Calculated properties

[DFT (PBE)] In3AsSb2 (P3m1), (11-20) surface, 6.8 Å film (remark: doubtful: it includes the strain energy of another functional's geometry): surface energy = 0.4 J/m2
[r2SCAN+D4] GaInSe₂ (R3m, No. 160), 2D sheet, 1 layer (remark: doubtful): ionization energy = 6.1 eV
[r2SCAN meta-GGA] Sn₂Ag (Fm-3m, No. 225) (remark: doubtful): density of states within about 0.2 eV of the Fermi level = 0.543 states/eV per atom, mean Fermi velocity = 10.36 10⁵ m/s
[rev-vdW-DF2] ScSbSe₂Te (R3m, No. 160), 2D sheet, 3 layers: cleavage energy = 0.7 J/m2
[DFT (PBEsol)] hexagonal Pd₂Si, (10-10) face, 22.4 Å film: mean distance to the nearest neighbour = 2.434 Å, distance between the film's outermost nuclei = 20.83 Å, shortest distance between two atoms = 2.353 Å
[DFT (PBE)] MnP-type PtGe (Pnma, No. 62) (remark: doubtful: it includes the strain energy of another functional's geometry): energy of formation = -0.5 eV/atom; vs expt.: formation enthalpy = -91 kJ/mol, or -0.47 eV per atom (by direct synthesis calorimetry)
[AM05] Ba2TiNbO6 (Fm-3m): density of states within about 0.4 eV of the Fermi level = 0.207 states/eV per atom
[DFT (PBE)] Al6P3As2Sb (P3m1), Si substituting for As (site 2 of 2), 12.5% Si (remark: doubtful: the moment doesn't fit the electron count, so bands are partly filled on this k-mesh): net spin moment of the cell = 0.556 μB, largest spin moment on one atom = 0.048 μB